Computed values

Within HSE06 hybrid DFT, CuInSiTe4 (space group I-4, no. 82) is found to have a bulk modulus of 28 GPa.

AgCu2SnSe4 (space group I-42m, no. 121) was studied in DFT (PBEsol), where its volume equals 23.3 Å³/atom.

Within r2SCAN+D3(BJ)-ATM, Ge2H8NO2P (space group P2_1/c, no. 14) is found to have a static dielectric constant of 4.9.

Within r2SCAN meta-GGA, Ti5N4 (space group I4/m, no. 87) (lattice parameters set to Hf5N4 values) is found to have a density of states within about 0.2 eV of the Fermi level of 0.504 states/eV per atom.

Fe2B3 (space group Cmcm, no. 63) was studied in DFT (PBEsol), where its longitudinal speed of sound in a polycrystal equals 8.435 km/s, its transverse speed of sound in a polycrystal equals 4.476 km/s and its elastic Debye temperature equals 764.4 K.

tetragonal BaTiO3 (space group P4mm, no. 99) (shear strain of +5.4% between the [100] and [001] directions) was studied in SevenNet-0 (machine-learned potential), where its energy relative to the unstrained cell equals 8.310 meV/atom and its shear stress equals 4.098 GPa.

KInCl3 (space group R3) was studied in r2SCAN+D3(BJ), where its mean electron effective mass equals 0.66 m_e.

Mo2CrRuN4 (space group P-3m1, no. 164) (P-3m1 atomic arrangement with 18% mixed pairs) was studied in r2SCAN+rVV10, where its density of states within about 0.4 eV of the Fermi level equals 0.669 states/eV per atom.

CaNiO3 (space group Pm-3m, no. 221) was studied in HSE06 hybrid DFT (remark: doubtful), where its bulk modulus equals 156 GPa.

Within PET-OMAD-S (machine-learned potential), NbSe2 (space group P4_2/mnm, no. 136) is found to have a volume of 22.5 Å³/atom. When NbSe2 (P-6m2) is measured, the volume is 22.24 Å³/atom (diffraction).

CdZn7 (space group Fm-3m, no. 225) was studied in DFT (PBEsol), where its volume equals 15.2 Å³/atom.

Within DFT (PBEsol), InF3 (space group R-3c, no. 167) ((0001) biaxial strain, ε = -1.5%) (remark: doubtful) is found to have a lattice constant a of 5.265 Å and a lattice constant c of 14.71 Å. Experimentally, unstrained InF3 (VF3 type, R-3c) has a = 5.419, c = 14.43 Å.